Simulation summary

Nb3TaN4 in R-3m, no. 166, pressurized to 7.5 GPa by DFT-PBEsol -> volume per atom 10.3 Å³/atom
Bi4In2Ca3 in Pnnm, no. 58 by DFT-PBEsol -> calculated electronic band gap 0.00 eV
Sn2LaRbS6 in P4/mmm, no. 123 by DFT-PBEsol -> volume per atom 24.5 Å³/atom
PdAuSn8 in C222, +2% biaxial strain in the (001) plane, other dimensions held by PET-OMAD-S (machine-learned potential) -> strain-induced change in total energy 7.849 meV per atom, avg. in-plane stress (+ = tension) 2.465 GPa
Mo5Nb2Ti in Cm, no. 8, (001) in-plane biaxial strain of -0.8% by DFT-PBE -> volume per atom 16.2 Å³/atom
SnGeO4 in Cmmm, no. 65, +1.8% shear deformation between [001] and [010] by rigid-ion Morse (force field) (remark: without LO-TO splitting) -> highest Γ-point phonon frequency 918 cm-1
double perovskite AgCs2AsCl6, uniaxial strain ∥ [001]: +1.2% by DFT-PBEsol -> calculated electronic band gap 1.03 eV
LaAlO3 (lanthanum aluminate) in I4/mcm, no. 140, uniaxial strain ∥ [001]: +3% by TPSS -> calculated direct band gap 3.385 eV; vs experiment: unstrained LaAlO3 (perovskite, R-3c): band gap 5.6 eV
TiMoSi in P-62m by RPBE -> ΔH_f -0.57 eV per atom
zincblende lithium chloride by DFT-PBE -> orientationally averaged electronic relative permittivity ε_r,∞ 2.448, long-wavelength index of refraction (isotropic average) 1.565, n_e − n_o 0.000; vs experiment: LiCl (NaCl type, Fm-3m): electronic permittivity 2.7 (infrared reflectivity oscillator fit), refractive index 1.662 (at 589 nm, 291 K)
α-boron suboxide, uniaxial strain ∥ [1-100]: -0.8% by PET-MAD-S 1.6+D3(BJ) (machine-learned potential) -> volume per atom 7.2 Å³/atom; vs experiment: unstrained B6O (R-3m): volume 7.37 Å³/atom (diffraction)
AgInAsCl in R3m by MACE-MPA-0 (machine-learned potential) -> min. optical phonon freq. at Γ (imag. as negative) 21.48 cm-1
SnSSe in P-3m1, no. 164, +1.5% equibiaxial strain in (0001), other strain components zero by DFT (LDA) -> CBM effective mass 0.31 m_0
ZnAgPt6 in P4/mmm, no. 123, uniaxial strain ∥ [100]: -0.5% by PET-OMAD-S (machine-learned potential) -> strain-induced change in total energy 0.129 meV per atom, uniaxial tensile stress (negative in compression) -0.554 GPa
hexagonal chromium disilicide, uniaxial strain ∥ [0001]: -2.4% by hybrid DFT (HSE06) -> calculated electronic band gap 1.38 eV; vs experiment: unstrained CrSi2 (P6222): band gap 0.36 eV (single crystal, indirect, optical)
Li5ZrNAs2 in P4/mmm by DFT (r2SCAN) -> electronic DOS in a window of about ±0.2 eV centered on the Fermi energy 0.073 states/eV per atom, Voigt–Reuss–Hill shear modulus 47.34 GPa, VRH-averaged elastic modulus E 114.5 GPa, elastic tensor component C11 128.3 GPa, elastic tensor component C12 30.91 GPa, elastic tensor component C13 17.17 GPa
VTaN2 in P-6m2, no. 187, (0001) in-plane biaxial strain of -2% by DFT (r2SCAN) (remark: without LO-TO splitting) -> highest Γ-point phonon frequency 677 cm-1
InBNSb in R3m, no. 160 by DFT (LDA) -> min. optical phonon freq. at Γ (imag. as negative) 81.91 cm-1
GaS (gallium(II) sulfide), 2D sheet, +1.5% in-plane biaxial strain by HSE06@PBE -> EA 3.53 eV
MnP-type tungsten phosphide in Pnma, no. 62 by PET-OMAD-S (machine-learned potential) -> volume per atom 14.3 Å³/atom; vs experiment: volume 14.39 Å³/atom (diffraction)
antifluorite lithium selenide, +1.5% equibiaxial strain in (110), other strain components zero by GW (G0W0 from PBE) -> calculated electronic band gap 4.51 eV
Co2VHfSi2 in Pmc21, no. 26 by SevenNet-0 (machine-learned potential) -> volume per atom 13.3 Å³/atom
Ni5Ga3 in Cmmm by DFT-PBE -> volume per atom 12.0 Å³/atom; vs experiment: volume 11.92 Å³/atom (diffraction)
SnSi7 in Pm, no. 6 by DFT-PBE -> bulk modulus 78 GPa
ZnCdTe2 in P3m1, no. 156, (0001) in-plane biaxial strain of -2.4% by PET-OMat-S (machine-learned potential) -> min. optical phonon freq. at Γ (imag. as negative) 35.99 cm-1
ZrRuN2 in R-3m by GW (G0W0 from PBE) -> calculated electronic band gap 0.96 eV
B4N3As in Pmm2, no. 25, with the lattice vectors of B4N3P by DFT (LDA) -> electronic DOS in a window of about ±0.2 eV centered on the Fermi energy 0.058 states/eV per atom
AlGaIn2O6 in Cm, no. 8 by LAK (remark: doubtful: it includes the strain energy of another functional's geometry) -> ΔH_f -2.22 eV per atom
SbNbC2, 2D sheet, uniaxial ΔL/L_0 = +2.4% along the in-plane direction orthogonal to a shortest lattice vector by DFT-PBEsol -> calculated direct band gap 1.622 eV
GeSi5C2 in Pmm2, -0.5% biaxial strain in the (001) plane by PET-OMAD-S (machine-learned potential) -> volume per atom 14.7 Å³/atom
Ti2Pb4Sb2O13 in Imm2, no. 44 by PET-OMat-S (machine-learned potential) -> volume per atom 14.0 Å³/atom
rock-salt AgCl in Fm-3m, -0.5% biaxial strain in the (001) plane by GFN1-xTB (tight binding) -> volume per atom 21.6 Å³/atom; vs experiment: unstrained AgCl (Fm-3m): volume 21.33 Å³/atom (diffraction)